Computed values

At the MACE-MPA-0 (machine-learned potential) level, LaYO3 [#164] ((10-10) plane strained biaxially by +1%, remaining dimensions unchanged) shows an energy relative to the unstrained cell of 2.313 meV/atom and a mean in-plane stress, positive in tension of 2.386 GPa.
At the GW (G₀W₀@PBE) level, AuAlCl4 [#12] shows a theoretical smallest direct gap of 3.671 eV.
According to DFT (PBEsol), berthierite (FeSb2S4) (uniaxial strain ε = -2.4% along [100]) (remark: doubtful) has a volume of 19 Å³/atom. As measured, unstrained FeSb2S4 (Pnma) has a volume of 21.77 Å³/atom (diffraction).
According to DFT (PBEsol), ordered Sn0.2Ge0.8Se [#8] ((001)-plane biaxial strain: -3%) has an energy relative to the unstrained cell of 12.89 meV/atom and a mean in-plane stress, positive in tension of -2.934 GPa.
At the PBE0@PBE level, ZnSiO3 [Imm2] (started as Imm2) shows a theoretical band gap of 5.3 eV.
According to GLLB-SC, BeZnSeTe [#156] has a hole mass (harmonic mean over directions) of 0.325 m_e.
According to WC, Ba2TiSnO6 [Fm-3m] has a theoretical band gap of 2.9 eV.
According to DFT (PBE), ordered W0.5Mo0.5O3 [#85] (-2.25% [100] uniaxial strain, lateral dimensions fixed) has an energy relative to the unstrained cell of 3.441 meV/atom and a uniaxial stress, positive in tension of -3.106 GPa.